| Compound | Space group | System | observed | Theory | Remark | Result |
|---|---|---|---|---|---|---|
| BaSrCo2O6 | P4/mmm | started as P4/mmm | - | SevenNet-0 (machine-learned potential) | - | V/N 12.2 A^3/atom |
| B₄NiSc₂ | Ibam | - | - | DFT (PBEsol) | - | N(E) within ~0.4 eV of EF 0.464 states/eV per atom |
| Al₅MoNiTi | Pmm2 | - | - | PET-OMat-S (machine-learned potential) | - | Voigt–Reuss–Hill shear modulus 82.12 GPa; Young's modulus E in the Hill approximation 202.3 GPa; Hill-averaged Poisson ratio 0.232; polycrystalline longitudinal elastic wave velocity vl 7.049 km/s; shear sound speed (polycrystalline) 4.165 km/s; Debye temperature (elastic) 559.6 K |
| AgAlHfPd | P4₂/mmc | - | - | r2SCAN meta-GGA | - | computed E_gap 0.00 eV |
| Fe₈MnNi₃ | Pmmm | under 7.5 GPa pressure | - | HSE03 | - | computed E_gap 0.00 eV |
| Co8InSiAl6 | Fmmm | - | - | MACE-MPA-0 (machine-learned potential) | without LO-TO splitting | highest-frequency Γ mode without LO–TO splitting 357 cm^-1 |
| Cr₂Se₈Zr | P-3m1 | - | - | r2SCAN+D3(BJ) | - | ρ_calc 4.770 g/cc; mean nearest-neighbor separation 2.217 angstrom; cell parameter a 7.326 angstrom; lattice parameter c 6.193 angstrom; mean distance between the chromium site and the 4 closest atoms 2.188 angstrom |
| CoS₅Sb₃Se₃ | Cm | - | - | r2SCAN+rVV10 | - | enthalpy of formation -0.26 eV atom⁻¹ |
| InIr₇ | Fm-3m | - | - | BLYP | - | compression modulus 257 GPa |
| Ag₂Cr | Cmcm | - | - | r2SCAN meta-GGA | not the ground state | ρ_calc 8.604 g/cc; mean nearest-neighbor separation 2.866 angstrom; cell parameter a 3.996 angstrom; cell parameter along the b axis 12.44 angstrom; lattice parameter c 4.157 angstrom; mean distance between the silver site and the 12 closest atoms 2.899 angstrom |
| BaS₆Ta₂ | C2/m | (100)-plane biaxial strain: -1% | - | PET-OMat-S (machine-learned potential) | - | energy relative to the unstrained structure 1.367 meV per atom; mean biaxial stress (tension positive) -0.785 GPa |
| Ru₂Ta₃ | R-3m | - | - | LDA (VWN) | - | computed E_gap 0.00 eV |
| C₃Cr₂Hf₂ | C2/m | - | - | mBEEF | - | N(E) within ~0.2 eV of EF 0.580 states/eV per atom |
| La₇O₁₂Y | Pm | under 12 GPa pressure | - | r2SCAN meta-GGA | - | median optical transition energy 9.188 eV |
| CoMnS₄V | Cm | UUD spin structure | - | DFT-LDA | - | max. atomic spin moment ms 0.000 Bohr magnetons |
| GeMgO₆Te | P312 | - | - | SevenNet-l3i5 (machine-learned potential) | - | Voigt–Reuss–Hill shear modulus 61.18 GPa; Young's modulus E in the Hill approximation 155.4 GPa; stiffness matrix element C11 263.9 GPa; stiffness matrix element C12 110.7 GPa; stiffness matrix element C13 46.92 GPa; stiffness matrix element C33 145.7 GPa |
| MoOBr₂ (molybdenum(IV) oxybromide) | C2/m | +3.6% (100) biaxial strain, out-of-plane dimension fixed | - | r2SCAN+rVV10 | - | mean nearest-neighbor separation 2.275 angstrom; minimum distance from O to its nearest neighbors 1.951 angstrom; longest O–X distance (X = first-shell neighbor) 1.951 angstrom |
| Mg2PtO4 | Cmmm | - | - | DFT (PBEsol) | doubtful | electron effective mass 0.75 mₑ |
| F₆SrW | C2/m | - | - | DFT (PBEsol) | doubtful | cell parameter a 6.830 angstrom |
| B2 HfNi | - | - | - | MACE-MPA-0 (machine-learned potential) | - | Voigt–Reuss–Hill shear modulus 41.96 GPa; Young's modulus E in the Hill approximation 114.4 GPa; stiffness matrix element C11 193.5 GPa; stiffness matrix element C12 112.2 GPa; stiffness matrix element C44 42.84 GPa; Hill-averaged Poisson ratio 0.363 |
| Hf₇N₄Ta | P3m1 | lattice parameters set to TaNb₇N₄ values | - | mBEEF | - | N(E) within ~0.4 eV of EF 0.539 states/eV per atom |
| MgGeO₃ (magnesium metagermanate) | P2₁/m | - | - | HSE06+D3 | - | minimum distance from O to its nearest neighbors 1.716 angstrom; longest O–X distance (X = first-shell neighbor) 1.775 angstrom |
| C₅H₆O₂ | P2₁/c | under 3 GPa pressure | C5H6O2 (P21/c): a = 9.1 Å (single crystal, 163 K, single-crystal X-ray diffraction, on the paper's own axes) | r2SCAN+D3(BJ) | - | cell parameter a 8.439 angstrom; cell parameter along the b axis 10.36 angstrom; lattice parameter c 10.73 angstrom; ρ_calc 1.698 g/cc; mean nearest-neighbor separation 1.115 angstrom; minimum distance from C to its nearest neighbors 1.078 angstrom |
| cubic GeTe | Fm-3m | at 4 GPa | - | WC | doubtful: the gap is so narrow that the bands may be crossed or inverted | computed direct band gap 0.090 eV |